Simulation summary

CaBi2O4 (space group Fdd2), (010) surface, 14.9 Å film
functional: HSE06 hybrid DFT
calculated smallest direct gap: 3.105 eV

monoclinic Ga₂S₂Te (space group Cc, no. 9), (010) surface plane, film thickness 13.9 Å
functional: HSE06 hybrid DFT
calculated smallest direct gap: 1.800 eV

monoclinic InS₃Sb (space group C2/m, no. 12), freestanding sheet, 2-layer
functional: TASK
calculated smallest direct gap: 2.144 eV

tetragonal AsCdK (space group P4/nmm, no. 129), (100) surface plane, film thickness 6.8 Å
functional: TASK
calculated smallest direct gap: 1.513 eV

Pb5STe4 (space group R-3m), (11-20) surface, 9.0 Å film
functional: HSE06 hybrid DFT
calculated smallest direct gap: 1.615 eV

PbSe (space group P63/mmc)
functional: sX-LDA
remark: doubtful: the gap is so narrow that the bands may be crossed or inverted
calculated smallest direct gap: 0.030 eV
experimental value: PbSe (rocksalt, Fm-3m): smallest direct gap 0.29 eV (300 K)

LiCNS (space group Pnma), (010) surface, 7.3 Å film
functional: HSE06 hybrid DFT
remark: doubtful: the cells may differ in a second way, such as a distortion that only some of them made, so their differences needn't come from the stated change
calculated smallest direct gap: 5.488 eV

antifluorite Mg2Ge (space group Fm-3m), (110) surface, 13.5 Å film
functional: HISS
calculated smallest direct gap: 1.054 eV
experimental value: bulk Mg2Ge (fluorite, Fm-3m): smallest direct gap 1.6 eV (Γ15 to Γ1 transition, from optical spectra)

rhombohedral BaF₆Pb (space group R3̄, no. 148), (112̄0) surface plane, film thickness 7.4 Å
functional: PBEsol+D3(BJ)
calculated smallest direct gap: 3.335 eV

cubic Br₆Fr₂Pd (space group Fm3̄m, no. 225), (111) surface plane, film thickness 12.4 Å
functional: r2SCAN meta-GGA
calculated smallest direct gap: 1.152 eV

monoclinic CdSe₂Te₃Zn₄ (space group Cm, no. 8)
functional: optB88-vdW
calculated smallest direct gap: 0.690 eV

tetragonal BeTe₄Zn₃ (space group I4̄2m, no. 121)
functional: HISS
calculated smallest direct gap: 3.066 eV

BeCd3Te4 (space group I-42m)
functional: HSE06 hybrid DFT
calculated smallest direct gap: 1.998 eV

Ba2HfSe4 (space group I4/mmm), (100) surface, 10.2 Å film
functional: r2SCAN meta-GGA
calculated smallest direct gap: 1.733 eV

MgZrO3 (space group R-3), (11-20) surface, 10.7 Å film
functional: HSE06 hybrid DFT
calculated smallest direct gap: 5.126 eV

orthorhombic Ge₂SeTe (space group Pmc2₁, no. 26)
functional: GW (G0W0 from r²SCAN)
calculated smallest direct gap: 1.088 eV

orthorhombic Ag₂RaS₄Sn (space group I222, no. 23), (010) surface plane, film thickness 3.6 Å
functional: HSE12s
calculated smallest direct gap: 3.053 eV

CdI2-type CaI₂ (space group P3̄m1, no. 164), freestanding sheet, 4-layer
functional: r²SCAN+D3(BJ)
calculated smallest direct gap: 4.642 eV

tetragonal Al₃Ga₂Sb₅ (space group I4̄m2, no. 119)
functional: HSE06 hybrid DFT
calculated smallest direct gap: 1.473 eV

rhombohedral Br₃K (space group R3̄m, no. 166)
functional: HISS
calculated smallest direct gap: 4.048 eV

cubic F₃Sn (space group Fm3̄m, no. 225), (001) surface plane, film thickness 4.3 Å
functional: GLLB-SC
calculated smallest direct gap: 6.137 eV

rhombohedral S₂Zr (space group R3̄m, no. 166), freestanding sheet, 5-layer
functional: HSE06+D3
calculated smallest direct gap: 2.574 eV

Li2O (space group P42/mnm), (001) surface, 4.6 Å film
functional: GW (G0W0 from r²SCAN)
calculated smallest direct gap: 5.546 eV

tetragonal Mg₂O₃Zn (space group P4/nmm, no. 129), (001) surface plane, film thickness 12.7 Å
functional: HSE06 hybrid DFT
calculated smallest direct gap: 4.237 eV

KNbO3 (space group R-3)
functional: HSE06 hybrid DFT
calculated smallest direct gap: 5.591 eV

rhombohedral Hg₂Te₅Zn₃ (space group R3m, no. 160)
functional: HSE06 hybrid DFT
calculated smallest direct gap: 0.935 eV

orthorhombic As₂NiRb₂ (space group Cmcm, no. 63), (100) surface plane, film thickness 6.8 Å
functional: HSE06 hybrid DFT
calculated smallest direct gap: 1.185 eV

rhombohedral O₃SnZn (space group R3m, no. 160), freestanding sheet, 1 monolayer
functional: HSE06+D3(BJ)
calculated smallest direct gap: 0.305 eV
experimental value: bulk O3SnZn (R-3): band gap 3.7 eV (powder, optical absorption)

orthorhombic O₃PdRa₂ (space group Immm, no. 71), (010) surface plane, film thickness 8.2 Å
functional: GGA-PBEsol
remark: doubtful: the gap is so narrow that the bands may be crossed or inverted
calculated smallest direct gap: 0.344 eV

orthorhombic Al₂As₄In₃P (space group Imm2, no. 44), (100) surface plane, film thickness 4.1 Å
functional: r²SCAN+D3(BJ)
calculated smallest direct gap: 2.091 eV

rhombohedral As₂Ga₅N₂Sb (space group R3m, no. 160), (112̄0) surface plane, film thickness 7.4 Å
functional: HSE06 hybrid DFT
calculated smallest direct gap: 1.753 eV

tetragonal In₂PSb (space group I4̄2d, no. 122)
functional: HSE06 hybrid DFT
calculated smallest direct gap: 0.698 eV